| crystal | symmetry | case | theory | remark | result | experiment |
|---|---|---|---|---|---|---|
| Rb₂YScSe₄ | P2/m | - | r²SCAN | - | lattice parameter a 7.146 Å; unit-cell parameter b 4.125 Å; c lattice constant 8.269 Å | - |
| TaNi₆Zn | P4/mmm | W-on-Ta substitution, 1 of 4 replaced | r²SCAN | - | lattice parameter a 3.600 Å; c lattice constant 7.042 Å; average nearest-neighbor distance at the 12-coordinate dopant site 2.516 Å; volumetric strain based on volume per atom -0.426 % | - |
| Ag₂GeSTe₂ | Cm | Hg-on-Ag substitution, 1 of 12 replaced | r²SCAN | - | lattice parameter a 7.368 Å; unit-cell parameter b 13.13 Å; c lattice constant 7.004 Å; average nearest-neighbor distance at the 4-coordinate dopant site 2.790 Å; volumetric strain based on volume per atom 0.903 % | - |
| HgZn₄Te₅ | Imm2 | - | HSE06 | - | lattice parameter a 4.400 Å; unit-cell parameter b 22.02 Å; c lattice constant 6.229 Å; ρ 6.055 g/cm³; mean NN distance 2.676 Å; minimum interatomic distance 2.656 Å | - |
| Cu₂CoTi₃S₈ | R3̄m | P-on-S substitution (next to 1 Cu and 3 Ti), 1 of 16 replaced | r²SCAN | - | lattice parameter a 6.954 Å; c lattice constant 17.28 Å; average nearest-neighbor distance at the 4-coordinate dopant site 2.365 Å; volumetric strain based on volume per atom -0.085 % | - |
| Hf₂ZrSe₂Te₄ | P3m1 | As-on-Se substitution (next to 3 Zr), 1 of 8 replaced | r²SCAN+D3(BJ) | - | lattice parameter a 3.896 Å; c lattice constant 19.74 Å; average nearest-neighbor distance at the 3-coordinate dopant site 2.636 Å; volumetric strain based on volume per atom -0.676 % | - |
| V₂NiSi₂ | C2/m | - | r²SCAN | - | lattice parameter a 9.252 Å; unit-cell parameter b 3.545 Å; c lattice constant 8.660 Å | - |
| Hf₂InC (hafnium indium carbide) | R3m | - | r²SCAN | - | lattice parameter a 3.305 Å; c lattice constant 22.33 Å | - |
| CoPTe | P2₁3 | - | r²SCAN | - | lattice parameter a 5.829 Å; ρ 7.296 g/cm³; mean NN distance 2.384 Å; minimum interatomic distance 2.324 Å | - |
| Ba2LaTaO6 | R-3 | Ca substituting for Ta, 1 in 4 | HSE06 | - | lattice parameter a 6.176 Å; c lattice constant 14.91 Å; average nearest-neighbor distance at the 6-coordinate dopant site 2.275 Å; volumetric strain based on volume per atom 1.932 % | - |
| Ba₂SrInO | P4/mmm | - | r²SCAN | - | lattice parameter a 5.571 Å; c lattice constant 5.106 Å | - |
| CuBiHfS₄ | Imma | Ti-on-Hf substitution, 1 of 4 replaced | r²SCAN | - | lattice parameter a 7.449 Å; unit-cell parameter b 7.568 Å; c lattice constant 10.85 Å; average nearest-neighbor distance at the 6-coordinate dopant site 2.498 Å; volumetric strain based on volume per atom -1.419 % | - |
| NaTlO | Pmmn | Mn-on-Tl substitution, 1 of 8 replaced | r²SCAN | - | lattice parameter a 3.408 Å; unit-cell parameter b 4.630 Å; c lattice constant 7.094 Å; average nearest-neighbor distance at the 2-coordinate dopant site 1.916 Å; volumetric strain based on volume per atom -7.790 % | - |
| WGeSi | Fmm2 | - | r²SCAN | - | lattice parameter a 4.625 Å; unit-cell parameter b 13.88 Å; c lattice constant 7.980 Å; ρ 11.07 g/cm³; mean NN distance 2.612 Å; average distance d_avg from W to the 10 nearest atoms 2.662 Å | - |
| MgIn2 | I4/mmm | - | GGA-PBEsol | - | lattice parameter a 3.304 Å; c lattice constant 12.97 Å | - |
| Zr₄InGe | P4/mcc | - | r²SCAN | - | lattice parameter a 6.787 Å; c lattice constant 5.593 Å | - |
| Ca₂IrCuN | P4/mmm | - | r²SCAN | - | lattice parameter a 4.980 Å; c lattice constant 3.751 Å | - |
| In₂GaP₃ | Cm | Si-on-P substitution (site 1 of 6), 8.33% Si-doped | r²SCAN | - | lattice parameter a 15.15 Å; unit-cell parameter b 4.040 Å; c lattice constant 9.781 Å; average nearest-neighbor distance at the 4-coordinate dopant site 2.473 Å; volumetric strain based on volume per atom 0.568 % | - |
| TiNb₂ | I4/mmm | - | r²SCAN | - | lattice parameter a 3.308 Å; c lattice constant 9.699 Å; ρ 7.312 g/cm³; mean NN distance 2.816 Å; minimum interatomic distance 2.787 Å | - |
| Ir₇Cd | Immm | - | r²SCAN | - | lattice parameter a 5.493 Å; unit-cell parameter b 5.498 Å; c lattice constant 7.771 Å; ρ 20.63 g/cm³; mean NN distance 2.747 Å; average distance d_avg from Cd to the 12 nearest atoms 2.748 Å | - |
| WC-type niobium nitride | - | - | r²SCAN | - | lattice parameter a 2.953 Å; c lattice constant 2.876 Å; ρ 8.175 g/cm³; mean NN distance 2.230 Å; average distance d_avg from N to the 6 nearest atoms 2.230 Å | a = 2.94, c = 2.79 Å (diffraction); NbN (B1 (NaCl), Fm-3m): density 8.43 g/cm³ |
| MgCd₃Se₄ | P3m1 | Sb-on-Se substitution (site 1 of 4), 1 of 16 replaced | r²SCAN | - | lattice parameter a 4.309 Å; c lattice constant 14.21 Å; average nearest-neighbor distance at the 4-coordinate dopant site 2.765 Å; volumetric strain based on volume per atom 1.174 % | - |
| Ba₂Sn₃O₈ | C2/m | - | r²SCAN | - | lattice parameter a 12.63 Å; unit-cell parameter b 6.500 Å; c lattice constant 5.484 Å; ρ 5.960 g/cm³; mean NN distance 2.147 Å; conventional-cell β 110.0 ° | - |
| ZrInSb₂ | Amm2 | - | r²SCAN | - | lattice parameter a 4.324 Å; unit-cell parameter b 4.033 Å; c lattice constant 11.52 Å | - |
| Ti₄Zn | Fmmm | - | r²SCAN | - | lattice parameter a 4.088 Å; unit-cell parameter b 4.111 Å; c lattice constant 19.74 Å; ρ 5.142 g/cm³; mean NN distance 2.812 Å; average distance d_avg from Ti to the 12 nearest atoms 2.875 Å | - |
| orthorhombic copper germanate | Pmma | Zn-on-Ge substitution, 1 of 8 replaced | r²SCAN+D3(BJ) | not the ground state | lattice parameter a 8.233 Å; unit-cell parameter b 2.928 Å; c lattice constant 4.795 Å; average nearest-neighbor distance at the 4-coordinate dopant site 1.934 Å; volumetric strain based on volume per atom -1.522 % | - |
| SrLaAgIn | - | (110) film, ≈8-Å-thick layer | GGA-PBEsol | - | lattice parameter a 5.476 Å; unit-cell parameter b 7.745 Å; mean NN distance 3.221 Å; thickness between the outermost atoms 5.963 Å | - |
| Hf₅Te₄ | I4/m | - | GGA-PBEsol | - | lattice parameter a 10.62 Å; c lattice constant 3.726 Å | - |
| A15 Ta₃Sn | - | Si-on-Sn substitution, 1 of 8 replaced | r²SCAN | - | lattice parameter a 5.271 Å; average nearest-neighbor distance at the 12-coordinate dopant site 2.855 Å; volumetric strain based on volume per atom -1.234 % | - |
| Zr2Rh2Au | P4/mbm | Ti substituting for Zr, 1 in 12 | r²SCAN | - | lattice parameter a 7.394 Å; c lattice constant 3.245 Å; average nearest-neighbor distance at the 6-coordinate dopant site 2.623 Å; volumetric strain based on volume per atom -1.037 % | - |
| NbRhCoGa | I4̄m2 | - | r²SCAN | - | lattice parameter a 3.928 Å; c lattice constant 7.147 Å | - |
| LuF₃ (lutetium fluoride) | Pm3̄m | O-on-F substitution, 1 of 24 replaced | r²SCAN | - | lattice parameter a 4.270 Å; average nearest-neighbor distance at the 2-coordinate dopant site 2.159 Å; volumetric strain based on volume per atom 0.321 % | - |